Computed values

Compound; Space group; Case; expt.; Method; Computed electronic band gap [eV]
RhCu₈; I4/mmm, #139; -; -; r²SCAN+SOC; 0.0
BaMgPdAl; R3m, #160; -; -; r2SCAN meta-GGA; 0.0
La4PtSeS2; Imma; -; -; HSE06 hybrid DFT; 0.0
Ca₂Al₃; Fdd2, #43; -; -; HSE06 hybrid DFT; 0.0
ordered In₀.₅Ga₀.₅As₀.₅Sb₀.₅; Cm, #8; (0 1 0)-oriented surface, 10.8 Å thick layer; -; sX-LDA; 1.0
HfPdCuSi₂; I4̄m2, #119; (1 0 0)-oriented surface, 7.5 Å thick layer; -; HSE12s; 0.0
MnCo2Ge; Cmmm; -; MnCo2Ge (L21 Heusler, Fm-3m): band gap 0 eV (metallic, no gap); r2SCAN meta-GGA; 0.0
La₂IrRh₂Hg; C2/m, #12; -; -; OFR2; 0.0
Ba₂N₂At; C2/c, #15; -; -; HISS; 0.0
BiSbSTe2; Cm; -; -; HSE06@PBE; 0.9
CaPdIn₂; Cmcm, #63; -; -; LDA (VWN); 0.0
gallium(II) oxide (GaO); Immm, #71; (1 0 0)-oriented surface, 9.8 Å thick layer; -; HSE06 hybrid DFT; 1.9
PbAl₂TiO₆; C2/c, #15; (0 0 1)-oriented surface, 11.1 Å thick layer; -; HSEsol+SOC; 3.9
VPd₃; -; (111)-oriented film, ≈11 Å thick, Pd → Pt substitution at the outermost Pd sites; -; HSE06 hybrid DFT; 0.0
TiS₂I₂; C2/m, #12; -; -; rVV10; 0.6
FePdP; P4/nmm, #129; (1 0 0)-oriented surface, 9.0 Å thick layer; -; PBEsol+DMFT; 0.0
Ir₂CoNi; -; (100)-oriented film, ≈7-Å-thick layer; -; HSE12; 0.0
Au₅Ag; P6̄2m, #189; (101̄0)-oriented surface, 8.6 Å thick layer; -; r²SCAN+SOC; 0.0
LaRhGe₂; Cmcm, #63; (0 0 1)-oriented surface, 4.3 Å thick layer; -; HISS; 0.0
ordered In₀.₈Al₀.₂P₀.₆As₀.₄; I4̄m2, #119; -; -; r²SCAN+D3(BJ); 1.1
InAl2P2Sb; I-4m2; -; -; LAK; 1.6
ordered Cd₀.₇₅Zn₀.₂₅S₀.₂₅Te₀.₇₅; R3m, #160; (112̄0)-oriented surface, 8.8 Å thick layer; -; HSE06 hybrid DFT; 2.3
Y₃Ag₂Ga; P4/mmm, #123; -; -; DFT (PBEsol); 0.0
FeCo₃Pd₃; Imm2, #44; (1 0 0)-oriented surface, 5.3 Å thick layer; -; r2SCAN meta-GGA; 0.0